Calculated properties

1. wurtzite CdSe (P63mc), at 2 GPa: DFT (PBEsol) hole mass (harmonic mean over directions) 0.174 m_e; vs lab value: CdSe (P63mc) at ambient pressure: hole mass = 0.6 m_e (density-of-states)
2. calcium oxide: DFT (PBE) hole mass (harmonic mean over directions) 0.865 m_e
3. zinc-blende ZnS, P = 1.5 GPa: WC hole mass (harmonic mean over directions) 0.353 m_e; vs lab value: ZnS (zincblende, F-43m) at ambient pressure: hole mass = 0.59 m_e (300 K)
4. zinc-blende copper(I) iodide: DFT (PBEsol) hole mass (harmonic mean over directions) 0.365 m_e, shear modulus (Hill average) 16.66 GPa, Young's modulus (Hill average) 45.03 GPa, elastic constant C11 63.39 GPa, elastic constant C12 44.08 GPa; vs lab value: hole mass = 1.4 m_e (from emission band temperature shift, exciton-electron collision emission), C11 = 45.1 GPa (sphalerite), C12 = 30.7 GPa (sphalerite)
5. HfPtSi (F-43m), (001) plane strained biaxially by -1.2%: vdW-DF-C09 hole mass (harmonic mean over directions) 0.451 m_e, energy relative to the unstrained cell 3.829 meV/atom, mean in-plane stress, positive in tension -2.741 GPa
6. B3InN4 (P-43m): DFT (PBE) hole mass (harmonic mean over directions) 0.968 m_e
7. AlAs2B (R3m): DFT (PBEsol) hole mass (harmonic mean over directions) 0.219 m_e, shear modulus (Hill average) 59.43 GPa, Young's modulus (Hill average) 146.2 GPa, elastic constant C11 165.6 GPa, elastic constant C12 42.40 GPa
8. cadmium telluride: SCAN hole mass (harmonic mean over directions) 0.181 m_e; vs lab value: hole mass = 0.63 m_e (zincblende, 300 K)
9. Ga2N3Sc (I-4m2), lattice parameters set to Ga2AlN3 values: DFT-LDA hole mass (harmonic mean over directions) 0.910 m_e
10. B3 aluminum phosphide, (001) plane strained biaxially by -0.5%: r2SCAN meta-GGA hole mass (harmonic mean over directions) 0.367 m_e, energy relative to the unstrained cell 0.458 meV/atom, mean in-plane stress, positive in tension -0.709 GPa
11. BaBi2Mg2 (P-3m1): DFT-LDA hole mass (harmonic mean over directions) 0.111 m_e
12. K7NaS4 (P-43m): DFT-LDA hole mass (harmonic mean over directions) 2.774 m_e, energy of mixing from Na2S and K2S in the Fm-3m structure 17.44 meV/atom
13. cubic boron arsenide (F-43m), (001) plane strained biaxially by +1.5%: DFT (PBE) hole mass (harmonic mean over directions) 0.222 m_e, energy relative to the unstrained cell 5.269 meV/atom, mean in-plane stress, positive in tension 4.273 GPa
14. beryllium tungstate (F-43m): DFT (PBEsol) (remark: doubtful) hole mass (harmonic mean over directions) 2.242 m_e
15. ordered Mg0.5Hg0.5S (P-4m2), -3% [001] uniaxial strain, lateral dimensions fixed: DFT (PBEsol) hole mass (harmonic mean over directions) 0.345 m_e, energy relative to the unstrained cell 4.428 meV/atom, uniaxial stress, positive in tension -1.990 GPa
16. ordered In0.5Al0.5P (P-4m2), lattice parameters set to GaAlP2 values: GLLB-SC hole mass (harmonic mean over directions) 0.325 m_e
17. BAlP2 (R3m): DFT (PBEsol) hole mass (harmonic mean over directions) 0.347 m_e
18. ordered Sc0.5Al0.5N (P3m1), under biaxial strain of -4.5% in the (0001) plane, other dimensions fixed: DFT (PBEsol) hole mass (harmonic mean over directions) 2.179 m_e, energy relative to the unstrained cell 67.98 meV/atom, mean in-plane stress, positive in tension -21.42 GPa
19. BrLiO3 (R3m): DFT (PBEsol) hole mass (harmonic mean over directions) 0.950 m_e, elastic constant C11 58.40 GPa, elastic constant C12 26.94 GPa, elastic constant C13 -3.82 GPa, elastic constant C33 25.57 GPa
20. Cs3KH4 (Pm-3m): DFT (PBEsol) hole mass (harmonic mean over directions) 0.560 m_e, shear modulus (Hill average) 7.95 GPa, Young's modulus (Hill average) 19.25 GPa, highest zone-centre vibration of the computed cell 551.4 cm⁻¹, Poisson's ratio (Hill average) 0.210, longitudinal speed of sound in a polycrystal 2.621 km/s
21. ordered AlAs0.5Sb0.5 (P-4m2): WC hole mass (harmonic mean over directions) 0.182 m_e
22. CaMg2Sb2 (P-3m1), P = 1 GPa: DFT-LDA hole mass (harmonic mean over directions) 0.206 m_e
23. wurtzite BP (P63mc), at 8 GPa: GFN1-xTB (tight binding) hole mass (harmonic mean over directions) 0.304 m_e
24. half-Heusler ZrNiGe (F-43m): MS2 hole mass (harmonic mean over directions) 0.581 m_e
25. CuAu-ordered Ga0.5Al0.5As (P-4m2): DFT (PBEsol) hole mass (harmonic mean over directions) 0.150 m_e, shear modulus (Hill average) 41.23 GPa, Young's modulus (Hill average) 103.6 GPa, Poisson's ratio (Hill average) 0.256, Vickers hardness (empirical estimate) 6.226 GPa
26. BeS2Zn (P-4m2): DFT (PBEsol) hole mass (harmonic mean over directions) 0.429 m_e, shear modulus (Hill average) 46.61 GPa, Young's modulus (Hill average) 118.9 GPa, elastic constant C11 157.6 GPa, elastic constant C12 36.32 GPa
27. wurtzite ZnO (P63mc), -2.25% biaxial strain in the (0001) plane, other dimensions held: DFT (PBEsol) hole mass (harmonic mean over directions) 0.432 m_e, energy relative to the unstrained cell 14.92 meV/atom, mean in-plane stress, positive in tension -7.990 GPa; vs lab value: unstrained ZnO (wurtzite, P63mc): hole mass = 0.59 m_e (single value)
28. alpha-GeTe (R3m): DFT (PBEsol) hole mass (harmonic mean over directions) 0.128 m_e, shear modulus (Hill average) 33.20 GPa, Young's modulus (Hill average) 79.58 GPa, elastic constant C11 105.9 GPa, elastic constant C12 19.16 GPa; vs lab value: hole mass = 0.3 m_e (2e+20 carriers per cm³, density-of-states), shear modulus = 20 GPa (resonant ultrasound spectroscopy at room temperature), Young's modulus = 50.9 GPa (resonant ultrasound spectroscopy at room temperature)
29. spinel MgO4Rh2: GLLB-SC hole mass (harmonic mean over directions) 2.827 m_e
30. LiN2P (I-42d), P = 5 GPa: DFT (PBEsol) hole mass (harmonic mean over directions) 1.214 m_e
31. GeMgS3 (R-3): DFT-LDA hole mass (harmonic mean over directions) 0.648 m_e
32. nitratine (sodium nitrate) (R-3c), P = 5 GPa: DFT (PBEsol) (remark: doubtful) hole mass (harmonic mean over directions) 6.320 m_e